ordered Ga<sub>0.25</sub>Al<sub>0.75</sub>As [#215] (temperature: 300) was studied in HSE06 hybrid DFT, where its lattice thermal conductivity along c at 300 K by the Boltzmann equation in HSE06 equals 49.11 W/(m K).
Within r2SCAN+rVV10, a gallium sesquitelluride(010) slab [#9] is found to have a surface energy of 0.43 J/m2.
a NiNaIO<sub>6</sub>(2-1-12) slab [#149] (nonmagnetic calculation) was studied in r2SCAN+U, where its ionization energy equals 5.86 eV.
ZnCuDySi<sub>2</sub> [#119] was studied in r2SCAN meta-GGA, where its shear modulus equals 57 GPa and its Young's modulus equals 147 GPa.
ZrSc<sub>2</sub>N<sub>3</sub> [#71] was studied in r2SCAN+rVV10, from the optical spectrum, where its plasma energy of the free electrons equals 5.66 eV.
Within Boltzmann equation in r2SCAN, monoclinic Gd2O3 [C2/m] is found to have a share of the lattice thermal conductivity that is tunnelling between modes at 300 K by the Boltzmann equation in r2SCAN of 16.80 % and a mean width of the phonons, as a share of their frequency, at 300 K by the Boltzmann equation in r2SCAN of 5.06 %.
Within HSE06 hybrid DFT, TiGe<sub>3</sub>O<sub>8</sub> [#65] is found to have a theoretical least direct gap of 3.73 eV and a theoretical band gap with spin-orbit coupling of 3.49 eV.
FeAgGe<sub>2</sub>O<sub>6</sub> [#15] (temperature: 300) was studied in Boltzmann equation in r2SCAN+U, where its mean width of the phonons, as a share of their frequency, in r2SCAN+U at 300 K equals 3.5 % and its share of the lattice thermal conductivity that is tunnelling between modes at 300 K by the Boltzmann equation in r2SCAN+U equals 23.93 %.
In experiments on In0.25Ga0.75N (alloy, P63mc), the thermal conductivity is 2.8 W/(m K) (film, 608 nm, 295 K, time-domain thermoreflectance). ordered In<sub>0.25</sub>Ga<sub>0.75</sub>N [#186] was studied in Boltzmann equation in r2SCAN, where its share of the lattice thermal conductivity that is tunnelling between modes at 300 K by the Boltzmann equation in r2SCAN equals 0.00 %, its ratio of the best direction's lattice thermal conductivity to the worst's at 300 K by the Boltzmann equation in r2SCAN equals 1.18, its lattice thermal conductivity in its worst direction at 300 K by the Boltzmann equation in r2SCAN equals 74.73 W/(m K), its mean width of the phonons, as a share of their frequency, at 300 K by the Boltzmann equation in r2SCAN equals 0.30 % and its mean lattice thermal conductivity in r2SCAN at 300 K equals 79.3 W/(m K).
AcVO4 [P21/c] was studied in r2SCAN+U, where its energy of formation equals -3.25 eV/atom.
Within r2SCAN meta-GGA, NaCu3S3 [P63/mmc] is found to have a width of the clear window above the lowest plasmon of 0.04 eV, a width of the hyperbolic range of photon energy of 0.26 eV, a chroma C* of 22, a lightness L* of 48, a redness a* of 21 and a yellowness b* of 6.
CoAlB<sub>2</sub>O<sub>6</sub> [#13] (temperature: 300, grain: 20) was studied in r2SCAN meta-GGA, where its lattice thermal conductivity along c at 300 K by the Boltzmann equation in r2SCAN equals 43.85 W/(m K).
Within r2SCAN with the gap of HSE06, with independent particles, BiMg<sub>3</sub>N [#194] is found to have a film's extinction coefficient k at 365 nm of 2.73 and a film's refractive index n at 365 nm of 3.57.
Ru<sub>3</sub>BaO<sub>6</sub> [#63] was studied in r2SCAN meta-GGA, where its theoretical band gap equals 0.10 eV.
MoBO3 [R-3c, #167] was studied in r2SCAN+U, where its density equals 5.06 g/cm³ and its energy above competing phases equals -105 meV/atom.
copper antimony ditelluride [#62] (temperature: 600, carriers: holes, doping: 19) was studied in r2SCAN meta-GGA, where its ratio of the best axis's peak power factor with holes at 600 K by AMSET to the worst axis's at that doping equals 4.7, its peak figure of merit with holes at 600 K for an assumed lattice equals 0.62, its holes' deformation potential equals 1.5 eV and its electronic permittivity, as AMSET was given it equals 20.1.